Computed values

In2AlAs2Sb (P3m1), Si substituting for Sb, under -1.6% of biaxial strain in the (0001) plane (on the ordered crystal's own axes), 1 in 4 | MACE-MPA-0 (machine-learned potential) | substitution energy 0.49 eV
CdS (cadmium sulphide), (11-20) film, thickness ≈ 8 Å | HSE03 | ionization potential 6.64 eV
Al₈Ni₂Co₄RhPt (#139) | PBE | density 7.265 g/cm³ | mean distance to the nearest neighbour 2.499 Å | lattice constant a 4.119 Å | lattice constant c 23.36 Å | mean distance from Rh to its 14 nearest neighbours 2.762 Å | mean distance from Pt to its 14 nearest neighbours 2.764 Å
Si₂CGe (100) (#31), thickness t = 6.7 Å | r2SCAN | ionization potential 5.04 eV
Ta₃Hf₂C₅ (#139) | MACE-MPA-0 (machine-learned potential) | shear modulus (Hill average) 226.5 GPa | Young's modulus (Hill average) 555.8 GPa | elastic constant C11 635.1 GPa | elastic constant C12 222.1 GPa | elastic constant C13 160.2 GPa | elastic constant C33 698.0 GPa
FeCo₃ (#221) | PBE | elastic constant C44 129.3 GPa | largest spin moment on one atom 2.635 μB | Poisson's ratio (Hill average) 0.313 | longitudinal speed of sound in a polycrystal 6.044 km/s | transverse speed of sound in a polycrystal 3.155 km/s | elastic Debye temperature 470.4 K
AlFe₂B₂ MAB phase, substitutional carbon on the boron site (C_B), doped with 25% carbon | PBEsol | spin polarisation near the Fermi level -29.99 % | net spin moment of the cell 5.259 μB | largest spin moment on one atom 1.350 μB
Ga₂PSb (#166) | PBE | density of states within about 0.2 eV of the Fermi level 0.444 states/eV per atom | mean Fermi velocity 9.122 10⁵ m/s
MoW₄ (010) (#69), thickness t = 8.9 Å | PBEsol | surface energy 3.50 J/m²
TiZrN₂ (010) (#59), thickness t = 8.8 Å | PBE (remark: doubtful: it includes the strain energy of another functional's geometry) | surface energy 1.33 J/m²
In₃P₂As (#156), neutral phosphorus-on-arsenic antisite defect (P_As), periodic cell with 24 atoms | PBEsol | computed widest gap near the Fermi level 0.208 eV | computed gap between filled and empty levels 0.208 eV
WMoSe2Te2 (P3m1), neutral Se-on-Te antisite (next to 3 Mo), 24-atom cell | rev-vdW-DF2 | mean outward shift of the defect site's first shell of neighbours -0.036 Å | largest shift of a host atom 0.037 Å
rutile vanadium dioxide, substitutional chromium on the vanadium site (Cr_V), doped with 25% chromium | PBE | density of states within about 0.4 eV of the Fermi level 0.445 states/eV per atom | spin polarisation near the Fermi level 81.80 % | net spin moment of the cell 4.999 μB | largest spin moment on one atom 2.095 μB
B20 nickel monosilicide (001), thickness t = 6.8 Å | PBE | mean distance to the nearest neighbour 2.325 Å | distance between the film's outermost nuclei 5.355 Å | shortest distance between two atoms 2.293 Å
In3Al2GaSe6, sheet | PBEsol | highest zone-centre vibration of the computed cell 364.7 cm⁻¹
sillimanite (Al₂SiO₅), neutral silicon vacancy (V_Si), periodic cell with 32 atoms | r2SCAN | mean outward shift of the defect site's first shell of neighbours 0.137 Å | largest shift of a host atom 0.333 Å
Fe₃Si (triiron silicide) (#221) | SevenNet-0 (machine-learned potential) | formation energy -0.34 eV per atom [measured: Fe3Si (Fm-3m): formation enthalpy = -94.1 kJ/mol (298 K)]
BaSnHfZrO6 (Fmm2) | PBE | volume 14.9 Å³ per atom
Ir₃Hf, (111) film, ≈9 Å thick, Hf → Zr substitution at the outermost Hf sites | PBEsol | work function 4.87 eV
ScSbSe₂Te (#160) | r2SCAN+rVV10 | computed band gap 1.14 eV
W3Mo2 (C2/m), (100) surface, 19.2 Å film | LDA | mean distance to the nearest neighbour 2.642 Å | distance between the film's outermost nuclei 17.56 Å | shortest distance between two atoms 2.523 Å
Nb2AsP (Imm2), (100) surface, 6.8 Å film | PET-OMAD-S (machine-learned potential) | surface energy 2.48 J/m²
PdCo₆ (100) (#12), thickness t = 4.2 Å | PBE | net magnetic moment 1.64 μB per atom
vacancy-ordered double perovskite rubidium hexabromostannate | PBEsol | volume 33.3 Å³ per atom
Sn₃CuO₄ (#107), sheet, 1-layer slab | LDA | computed band gap 0.00 eV
PtHfS₂Se₂ (#6), sheet, 1-layer slab | r2SCAN (remark: doubtful) | ionization potential 6.03 eV
Mg₃SSeTe (#44) | PBE+D3(BJ) (remark: doubtful: it includes the strain energy of another functional's geometry) | formation energy -1.16 eV per atom
Pb5SnO6 (Pm) | rVV10 | volume 20.4 Å³ per atom
TaW5Nb2C6 (Pm) | PBE | density of states within about 0.4 eV of the Fermi level 0.393 states/eV per atom | energy of mixing from Ta3NbC3 and W3NbC3 in the R3m structure 5.594 meV/atom
Li₁₅Si₄ (#220) | r2SCAN (remark: doubtful: it includes the strain energy of another functional's geometry) | formation energy -0.25 eV per atom [measured: formation enthalpy = -437 kJ/mol, or -0.2384 eV/atom (powder, 298 K)]
Ti₃ZrHf₂N₆ (#10) | PW91 | density of states within about 0.4 eV of the Fermi level 0.426 states/eV per atom
AlBNP (#25), substitutional carbon on the nitrogen site (C_N), doped with 12.5% carbon | r2SCAN (remark: doubtful: the cells may differ in a second way, such as a distortion that only some of them made, so their differences needn't come from the stated change) | lattice constant a 2.788 Å | lattice constant b 3.313 Å | lattice constant c 4.883 Å | mean distance from the doped site to its 2 nearest neighbours 1.648 Å | change in volume per atom 1.173 %